CaY3O2N2 (C2/m), pH: 7 by a Pourbaix diagram (r²SCAN, with tabulated energies of ions and oxides) -> driving force to decompose in water at pH 7 and 0.6 V 1.71 eV per atom, share of its atoms other than O and H that dissolve or leave as gas at pH 7 and 0.6 V 100 %, volume of the solids with oxygen that it turns into at pH 7 and 0.6 V, over its own 0.0